Task: estimate the r²SCAN result for Cd4Pt4Cs in P4/mmm, No. 123.
Answer: net magnetic moment μ 0.00 μB/atom

Task: estimate the r2SCAN-L result for PtHg in P4/mmm.
Answer: cell volume per atom 18.2 Å^3/atom
In the lab, PtHg (P4/mmm) shows a volume of 16.88 Å³/atom (diffraction).

Task: estimate the r2SCAN+U+rVV10 result for CuGeSiO5 in Pnma, No. 62.
Answer: formation energy -2.02 eV per atom

Q: What does HSE06 give for Cr3In2O12 in P21/c, No. 14?
A: The theoretical minimum direct band gap is 3.97 eV.

Task: estimate the r2SCAN+rVV10 result for CsBa3CN5F4 in P21212, No. 18.
Answer: formation energy -2.11 eV per atom

Task: estimate the r²SCAN result for α-NbO2 in I41/a, No. 88.
Answer: net magnetic moment μ 0.00 μB/atom

Task: estimate the r²SCAN result for Zn6Er3Si2 in R-3m, No. 166.
Answer: formation energy -0.51 eV per atom

Q: What does r²SCAN give for NbNaN2 in I-42d, No. 122?
A: The shear modulus G is 35 GPa and the Young's modulus is 90 GPa.

Task: estimate the r2SCANh result for MnAlN2 in I-42d.
Answer: cell volume per atom 11.0 Å^3/atom

Task: estimate the r2SCAN+rVV10 result for Rb2BeSe2 in Ibam.
Answer: shear modulus G 11 GPa and Young's modulus 28 GPa

Task: estimate the r²SCAN result for CuAl3O6 in R3.
Answer: compression modulus 242 GPa

Task: estimate the r²SCAN result for GaNi3Mn2 in C2/m, No. 12.
Answer: net magnetic moment μ 1.58 μB/atom

Task: estimate the r²SCAN result for Pt8Ni3Co in P-3m1, No. 164.
Answer: formation energy -0.13 eV per atom

Q: What does r²SCAN give for Zr2AuGa in Amm2?
A: The formation energy is -0.59 eV per atom.

Task: estimate the r²SCAN result for LiSbO3 in C2/m.
Answer: theoretical minimum direct band gap 3.72 eV

Task: estimate the r²SCAN result for a (011)-oriented surface of TcDyNa2O6 in P21/c, No. 14 (remark: 4f levels left out).
Answer: ionisation energy 4.96 eV